Simulation summary

We ran DFT (r2SCAN) on AgGa₃AsPSe₂ (Pm) ((2+2) SL) and found that its energy of formation is -0.49 eV per atom.
When TiCo (Pm3̄m) is calculated with MACE-MPA-0 (machine-learned potential), the volume is 13.3 Å³ per atom.
When TiAlRu (Pmmm) (1 + 1 superlattice) is calculated with DFT (PBEsol), the density of states within about 0.4 eV of the Fermi level is 0.751 states/eV per atom.
When TaNbN₂ (Pmm2) ((2+2) SL) is calculated with SCAN+rVV10, the density of states within about 0.4 eV of the Fermi level is 0.122 states/eV per atom.
We ran DFT (r2SCAN) on chalcopyrite CuInS₂ and found that its energy of formation is -0.65 eV per atom. In the lab, CuInS2 (I-42d) shows a formation enthalpy of -221.7 kJ/mol.
We ran SevenNet-0 (machine-learned potential) on Li₂Lu₂Pd₂SiGe (R3m) ((1+1) SL) and found that its energy of formation is -0.71 eV per atom.
We ran DFT (r2SCAN) on Ti₈CoIr (P4/m) ((1+1) SL) and found that its volume is 15.7 Å³ per atom.
When NiAs-type AlAs (P63/mmc) is calculated with DFT (PBEsol), the energy of formation is -0.27 eV per atom. In experiments on AlAs (F-43m), the formation enthalpy is -28 kcal/mol.
We ran hybrid DFT (HSE06) on Ti₂Au (I4/mmm) and found that its density of states within about 0.4 eV of the Fermi level is 0.380 states/eV per atom.
We ran DFT (r2SCAN) on Mo₆MgCd (Pm3̄) ((1+1) SL) and found that its volume is 16.0 Å³ per atom.
We ran revTPSS on cubic perovskite CaTiO₃ and found that its onset of strong absorption (10 per μm) is 2.818 eV, its reflectance at 589 nm is 21.46 %, its refractive index at 589 nm is 2.726, its extinction coefficient at 589 nm is 0.000, its refractive index at 193 nm is 2.092 and its extinction coefficient at 193 nm is 1.155. Measurements on CaTiO3 (perovskite, Pnma) find a refractive index of 2.34 (natural mineral).
We ran DFT (r2SCAN) on zircon-type LuCrO₄ and found that its density is 6.316 g/cm³, its mean distance to the nearest neighbour is 1.797 Å, its lattice constant a is 7.029 Å, its lattice constant c is 6.193 Å and its mean distance from Lu to its 8 nearest neighbours is 2.323 Å. Experiment gives LuCrO4 (I41/amd) a = 7.027, c = 6.2 Å (diffraction).
We ran hybrid DFT (HSE06) on CoIn2 (I4/mcm) (remark: doubtful) and found that its density of states within about 0.4 eV of the Fermi level is 0.464 states/eV per atom.
We ran rSCAN on In₂AsP (P4/mmm) ((3+3) SL) and found that its density of states within about 0.4 eV of the Fermi level is 0.454 states/eV per atom.
We ran TPSS on MgFePd2 (Pmmm) (remark: not the ground state) and found that its density of states within about 0.4 eV of the Fermi level is 0.616 states/eV per atom, its spin polarisation near the Fermi level is -61.77 % and its largest spin moment on one atom is 3.194 μB.
When Al₂NbVO₈ (Pmma) ((2+2) SL) is calculated with BLYP, the calculated band gap is 3.16 eV.